Simulation summary

With r²SCAN, we obtain for monoclinic GaIn3SeTe3 [Cm] (+0.75% uniaxial strain along [010]) a lattice constant a of 14.22 Å, a lattice parameter b of 4.338 Å, a c-axis lattice parameter of 7.401 Å, a ρ_calc of 6.482 g/cm3, a nearest-neighbor distance averaged over all atoms of 2.950 Å and a distance from selenium to the closest atom in its first coordination shell of 2.899 Å.
With GGA-PBEsol, we obtain for cubic Cr3Ge [Fm-3m] a lattice constant a of 5.756 Å, a ρ_calc of 7.964 g/cm3, a nearest-neighbor distance averaged over all atoms of 2.492 Å, a distance from germanium to the closest atom in its first coordination shell of 2.492 Å and a distance from Ge to its farthest first-shell neighbor of 2.492 Å. As measured, Cr3Ge (cubic, Pm-3n) has a density of 7.68 g/cm³ (theoretical).
With HSE, we obtain for chalcopyrite silver aluminum selenide a lattice constant a of 6.007 Å, a c-axis lattice parameter of 10.97 Å, a ρ_calc of 4.914 g/cm3, a nearest-neighbor distance averaged over all atoms of 2.466 Å, a distance from selenium to the closest atom in its first coordination shell of 2.397 Å and a distance from Se to its farthest first-shell neighbor of 2.673 Å. Measurements on it find a = 5.968, c = 10.77 Å (chalcopyrite, 298 K) and a density of 5.07 g/cm³ (chalcopyrite, X-ray).
Calculations on orthorhombic Cu3Ni3V2 [Pmmm] (+2.4% uniaxial strain along [010]) with GGA-PBEsol yield a lattice constant a of 3.403 Å, a lattice parameter b of 3.686 Å, a c-axis lattice parameter of 7.401 Å, a ρ_calc of 8.381 g/cm3, a nearest-neighbor distance averaged over all atoms of 2.494 Å and a distance from copper to the closest atom in its first coordination shell of 2.504 Å.
With HSE, we obtain for triclinic CuV2O6 (copper metavanadate) [P-1] (-2.4% biaxial strain in the (001) plane) a lattice constant a of 3.510 Å, a lattice parameter b of 4.935 Å, a c-axis lattice parameter of 6.897 Å, a ρ_calc of 3.800 g/cm3, a nearest-neighbor distance averaged over all atoms of 1.713 Å and a distance from vanadium to the closest atom in its first coordination shell of 1.626 Å. As measured, CuV2O6 (triclinic, P-1) has a = 9.168, b = 3.543, c = 6.478 Å (crystal structure determination, on the paper's own axes).
Calculations on orthorhombic AgAlCu5Rh [Pmm2] with r²SCAN yield a lattice constant a of 4.261 Å, a lattice parameter b of 5.414 Å, a c-axis lattice parameter of 4.449 Å, a ρ_calc of 8.987 g/cm3, a nearest-neighbor distance averaged over all atoms of 2.548 Å and a distance from silver to the closest atom in its first coordination shell of 2.604 Å.
With GGA-PBEsol, we obtain for monoclinic NbTe4Ti2 [C2/m] (+2.25% biaxial strain in the (001) plane) a lattice constant a of 14.60 Å, a lattice parameter b of 3.740 Å, a c-axis lattice parameter of 6.903 Å, a ρ_calc of 6.987 g/cm3, a nearest-neighbor distance averaged over all atoms of 2.752 Å and a distance from niobium to the closest atom in its first coordination shell of 2.754 Å.
With GGA-PBEsol, we obtain for CrAu5 [C2/m] a lattice constant a of 4.984 Å, a lattice parameter b of 8.535 Å, a c-axis lattice parameter of 4.962 Å, a ρ_calc of 17.30 g/cm3, a nearest-neighbor distance averaged over all atoms of 2.821 Å and an angle between the a and c axes of the conventional cell of 109.4 deg.
With r²SCAN, we obtain for MgNi2Al [P4/mmm] a lattice constant a of 2.864 Å, a c-axis lattice parameter of 6.211 Å, a ρ_calc of 5.498 g/cm3 and a nearest-neighbor distance averaged over all atoms of 2.504 Å.
With GGA-PBEsol, we obtain for monoclinic CdI3 [C2] a lattice constant a of 12.81 Å, a lattice parameter b of 6.689 Å, a c-axis lattice parameter of 9.304 Å, a ρ_calc of 4.778 g/cm3, a nearest-neighbor distance averaged over all atoms of 2.807 Å and an angle between the a and c axes of the conventional cell of 120.7 deg.
Calculations on NbWZr2S8 [P3m1] with r²SCAN+D3(BJ) yield a lattice constant a of 3.399 Å, a c-axis lattice parameter of 24.61 Å, a ρ_calc of 4.825 g/cm3, a nearest-neighbor distance averaged over all atoms of 2.505 Å, a distance from sulfur to the closest atom in its first coordination shell of 2.462 Å and a distance from S to its farthest first-shell neighbor of 2.540 Å.
Calculations on BaSrZn2Sn2 [P-3m1] with r²SCAN yield a lattice constant a of 4.654 Å, a c-axis lattice parameter of 9.565 Å, a ρ_calc of 5.489 g/cm3, a nearest-neighbor distance averaged over all atoms of 2.985 Å, a distance from zinc to the closest atom in its first coordination shell of 2.688 Å and a distance from Zn to its farthest first-shell neighbor of 2.688 Å.